DFT results

## TiNi2Si3 (I4/mmm)
PET-OMat-S (machine-learned potential) results
average volume per atom: 13.5 Å³/atom

## Sr3PtAlIn2Sn2 (Amm2)
r2SCAN-L results
average volume per atom: 27.1 Å³/atom

## ordered Mg2RuAl0.5In0.5 (C2/m)
r2SCAN results
average volume per atom: 18.4 Å³/atom

## SiSSe (P21/c)
rVV10 results
average volume per atom: 25.3 Å³/atom

## Mn2Fe10CoNi (Amm2)
MACE-MPA-0 (machine-learned potential) results
average volume per atom: 11.4 Å³/atom

## Ba2Sr2CuAgSb2 (P-4m2)
PBEsol results
average volume per atom: 31.8 Å³/atom

## Cd4ZnSe3STe (C2)
Stillinger-Weber (force field) results
average volume per atom: 27.1 Å³/atom

## CoNiB2 (C2/m)
SG4 results
average volume per atom: 7.7 Å³/atom

## ordered Ba0.5Sr1.5Ca2Bi2S (Amm2)
PBEsol results
average volume per atom: 33.6 Å³/atom

## uranium dibismuthide (P4/nmm)
r2SCAN results
remark: not the ground state
average volume per atom: 31.0 Å³/atom
experiment: volume = 29.33 Å³/atom (diffraction)

## ordered Cs0.5K0.5C (Pnma)
PET-OMat-S (machine-learned potential) results
average volume per atom: 28.2 Å³/atom

## Ca3Pt4Ga2 (C2/m)
r2SCAN results
average volume per atom: 21.0 Å³/atom

## ordered Al0.5Ga0.5Te0.25Se0.25S0.5 (Cm)
rev-vdW-DF2 results
average volume per atom: 24.9 Å³/atom

## ordered Mg0.25Cd0.25Hg0.5Se (P-1)
PBEsol results
average volume per atom: 25.2 Å³/atom

## TaNiGa (I4mm)
PBEsol results
average volume per atom: 13.8 Å³/atom

## Cu2CdHfS4 (Fmm2)
PBEsol results
remark: doubtful: it relaxed to a cell whose proportions differ from the given one's by over 8%
average volume per atom: 20.5 Å³/atom